DFT results

In5C3P (P63mc)
functional: revTPSS
remark: doubtful: it includes the strain energy of another functional's geometry
energy of formation: 0.74 eV per atom

YTaO4 (Cmc21)
functional: r²SCAN+rVV10
remark: doubtful: it includes the strain energy of another functional's geometry
energy of formation: -3.56 eV per atom
expt.: YTaO4 (M' monoclinic, P2/c): formation enthalpy -2067 kJ/mol (powder, 298 K, oxide melt solution calorimetry with literature oxide enthalpies)

Si2GeO6 (C222)
functional: MACE-MPA-0 (machine-learned potential)
energy of formation: -2.55 eV per atom

K2Ba2SbBi (P4mm)
functional: r²SCAN
energy of formation: -0.85 eV per atom